Calculated properties

BiO2 (C2/c) by DFT-r2SCAN → cell parameter a 12.42 Å, unit-cell parameter b 5.164 Å, c-axis lattice parameter 5.605 Å, D_calc 9.336 g/cm^3, ⟨d_NN⟩ 2.109 Å, conventional unit cell angle β 107.5 deg; vs experimental value: a = 12.367, b = 5.118, c = 5.567 Å (powder diffraction, on the paper's own axes)
VW8(110) surface (No. 139), 19.9 Å film by DFT-r2SCAN → ⟨d_NN⟩ 2.689 Å, z_max − z_min of the slab's atomic positions 17.65 Å, minimum nearest-neighbour distance 2.642 Å
SrAg2Zn(11-20) surface (No. 166), 9.1 Å film by DFT-PBEsol → E_vac − E_F 3.62 eV
Ca2MnWO6 (P21/c), neutral W-on-Mn antisite, 40-atom cell by r2SCAN+rVV10 (remark: not the ground state) → total magnetization of the cell 17 μB, maximum spin magnetic moment on a single atom 4.253 μB
CsYLuBr7 (Amm2) by DFT-r2SCAN → formation energy -2.21 eV per atom
La9AlSn2 (No. 123), neutral lanthanum vacancy defect (site 2 of 4), 24-atom cell by HSE12s → mean density of states in a window of roughly ±0.4 eV centred on E_F 0.992 states/eV per atom
Sc4TiN5(110) surface (No. 139), 4.4 Å film by optB88-vdW (remark: doubtful: it includes the strain energy of another functional's geometry) → surface energy γ 1.51 J/m²
Y2Pt2Bi (P4/mbm) by DFT-r2SCAN (remark: doubtful) → mean density of states in a window of roughly ±0.2 eV centred on E_F 0.391 states/eV per atom
ordered Mg0.375Cd0.375Zn0.25Se (No. 81) by DFT-r2SCAN → cell parameter a 5.944 Å, c-axis lattice parameter 11.89 Å
Pd2AgCu3, thin film exposing the (101) face, about 8 Å thick ({310} on the underlying cubic axes), with Ni for the outermost Cu by DFT-HSE06 → mean density of states in a window of roughly ±0.2 eV centred on E_F 0.206 states/eV per atom, spin polarization near the Fermi level -1.13 %, maximum spin magnetic moment on a single atom 1.019 μB
Mg2LaZn2(100) surface (No. 139), 4.3 Å film by DFT-HSE06 (remark: doubtful: it includes the strain energy of another functional's geometry) → surface energy γ 0.94 J/m²
Mg3Hf3Zr (No. 176) by PET-MAD-S 1.6 (machine-learned potential) → K_0 67 GPa
indium(III) arsenide(001) surface (No. 136), 8.6 Å film by DFT-HSE06 → VBM depth below vacuum 5.47 eV; vs experimental value: InAs (F-43m): ionisation energy 5.42 eV
InGaAl4P6 (No. 1) by PET-OMAD-S (machine-learned potential) → VRH shear modulus G 39.44 GPa, Hill Young's modulus E_H 101.5 GPa, highest zone-center phonon frequency of the computed cell 438.9 cm^-1, ΔE_mix vs. Cc InAl2P3 and Cc GaAl2P3 4.220 meV/atom, polycrystalline Poisson's ratio ν (Hill average) 0.286, empirical Vickers hardness estimate 5.956 GPa
Fe9Se7S (No. 216) by SevenNet-l3i5 (machine-learned potential) → K_0 67 GPa
Al8C2S3O5 (No. 1) by DFT-PBEsol → m_e* 0.36 m_0
La2NiAg (P21/m), neutral La interstitial, 32-atom cell, from the pure elements by r2SCAN+SOC (remark: doubtful: it includes the strain energy of another functional's geometry) → formation enthalpy 1.36 eV
Sr3Zn3SiGe2 (R32) by DFT-HSE06 → volume per atom 24.9 A^3/atom
ScPdAg (I4mm), Pt substituting for Pd, 1 in 9 by r2SCAN+rVV10 → mean density of states in a window of roughly ±0.4 eV centred on E_F 0.510 states/eV per atom
TiSi2C3 (No. 8), aluminum-on-silicon substitution (site 1 of 4), 1 in 16 by DFT-r2SCAN → total magnetization of the cell 1 μB, maximum spin magnetic moment on a single atom 0.314 μB
TaW2(100) surface (No. 12), 9.6 Å film by DFT-r2SCAN → surface energy γ 3.96 J/m²
Al5P3Sb2 (Imm2), (100) surface, 4.1 Å film by HISS → calculated band gap 2.90 eV
LiCaAs, thin film exposing the (001) face, about 8 Å thick, with Sr for the outermost Ca by DFT-r2SCAN → calculated band gap 0.63 eV
ordered Cd0.6Zn0.4Se0.6Te0.4 (No. 1) by DFT-r2SCAN → cell parameter a 4.314 Å, unit-cell parameter b 6.099 Å, c-axis lattice parameter 11.48 Å
ordered In0.125Al0.875P0.125As0.875 (No. 8), neutral indium antisite on the aluminum site (site 2 of 5), 32-atom cell by DFT-HSE06 → calculated largest gap near E_F 1.865 eV, calculated HOMO-LUMO gap 1.865 eV
Rb2KNbO4 (I-42m), neutral K vacancy, 40-atom cell, from the pure elements by MACE-MPA-0+D3(BJ) (machine-learned potential) → formation enthalpy 2.60 eV
Zr6AgIn (No. 200) by DFT-PBEsol → mean density of states in a window of roughly ±0.4 eV centred on E_F 0.956 states/eV per atom
HfCuSiAs (No. 129) by AM05 → mean density of states in a window of roughly ±0.2 eV centred on E_F 0.176 states/eV per atom
La2Zn5Al3 (No. 115), neutral aluminum vacancy defect (5-fold site), 30-atom cell by DFT-r2SCAN → average outward relaxation of the first-neighbor shell around the defect -0.193 Å, maximum change in position of a host atom 0.416 Å
Ti6Bi2P(10-10) surface (No. 189), 12.5 Å film by DFT-r2SCAN → surface energy γ 1.16 J/m²
MgY4Zn2Al (R-3m), (10-10) surface, 4.4 Å film by DFT-r2SCAN → E_vac − E_F 3.26 eV
In5S8 (I-4m2), Ge substituting for In (4-fold site), 1 in 10 by PET-OMAD-S (machine-learned potential) → substitutional energy 0.15 eV